Simulation summary

| Compound | Symmetry | Functional | Volume per atom [Å³ per atom] | experiment |
|---|---|---|---|---|
| Ca<sub>5</sub>(BO<sub>3</sub>)<sub>3</sub>F | Cm | r2SCAN+rVV10 | 12.4 | volume 12.59 Å³/atom (diffraction) |
| NbI2Br2 | Immm | HSE06+D3 | 30.8 | - |
| tin disulfide | Ibam | HSE06+D3 | 27.4 | - |
| neodymium carbodiimide | C2/m | r2SCAN+rVV10 | 14.0 | - |
| Hf5C4N | C2/m | r2SCAN | 12.3 | - |
| intermetallic WMo<sub>8</sub> | I4/mmm | r2SCAN | 15.7 | - |
| CaMgF4 | C2/c | r2SCAN | 12.2 | - |
| Al<sub>2</sub>Si<sub>2</sub>O<sub>7</sub> | C2/m | r2SCAN | 9.8 | - |
| yttrium rhenium carbide (Y<sub>2</sub>ReC<sub>2</sub>) | Pnma | r2SCAN | 16.6 | - |
| scheelite potassium perrhenate | - | HSE06 | 17.8 | volume 16.92 Å³/atom (diffraction) |
| Ge<sub>2</sub>TeS<sub>2</sub> | Cc | r2SCAN+rVV10 | 32.5 | - |
| 2H-tantalum ditelluride | - | rev-vdW-DF2 | 27.0 | TaTe2 (C2/m): volume 26.32 Å³/atom (diffraction) |
| tetragonal PbHo2O2 | I4/mmm | HSE06 | 20.3 | - |
| Zr6Sn2O | P4/mnc | r2SCAN | 20.1 | - |
| Nb2PtTe6 | C2/m | r2SCAN+D4 | 27.7 | - |
| strontium zinc silicide (Sr<sub>2</sub>ZnSi<sub>3</sub>) | Imm2 | r2SCAN | 22.9 | - |
| Bi<sub>3</sub>W<sub>2</sub>AsO<sub>12</sub> | P1 | r2SCAN | 13.9 | - |
| titanium disulfide | Pnma | r2SCAN | 16.1 | TiS2 (C2/m): volume 39.12 Å³/atom (diffraction) |
| Ba<sub>3</sub>Sb<sub>2</sub>O<sub>6</sub> | P-1 | r2SCAN | 20.4 | volume 20.26 Å³/atom (diffraction) |
| titanium gallium antimonide (Ti<sub>5</sub>GaSb<sub>3</sub>) | P6<sub>3</sub>/mcm | r2SCAN | 17.8 | - |
| platinum telluride (PtTe<sub>5</sub>) | P2/m | r2SCAN | 30.1 | - |
| ZnBeSi<sub>2</sub>N<sub>4</sub> | Pc | HSE06 | 9.3 | - |
| thulium copper oxide (TmCuO<sub>2</sub>) | R-3m | r2SCAN | 14.6 | - |
| dipotassium molybdate | C2/m | HSE06 | 18.6 | volume 18.21 Å³/atom (diffraction) |
| molybdenum copper silicide (MoCu<sub>4</sub>Si<sub>3</sub>) | P4/mmm | r2SCAN | 13.2 | - |
| gadolinium bismuth oxide (GdBi<sub>4</sub>O<sub>8</sub>) | Cm | r2SCAN | 16.4 | - |
| GaAlSb2 | R3m | HSEsol | 28.4 | - |
| intermetallic LaHfRh | Pnma | r2SCAN+rVV10 | 23.4 | - |
| Mg<sub>6</sub>Se<sub>5</sub>S | C2/m | r2SCAN+rVV10 | 19.8 | - |
| magnesium hafnium nitride (MgHf<sub>4</sub>N<sub>5</sub>) | C2/m | r2SCAN | 11.3 | - |
| intermetallic Ti<sub>2</sub>ZnAl | P4/mmm | r2SCAN | 15.8 | - |
| Ag<sub>2</sub>BeSiTe<sub>4</sub> | I-42m | HSE06 | 28.2 | - |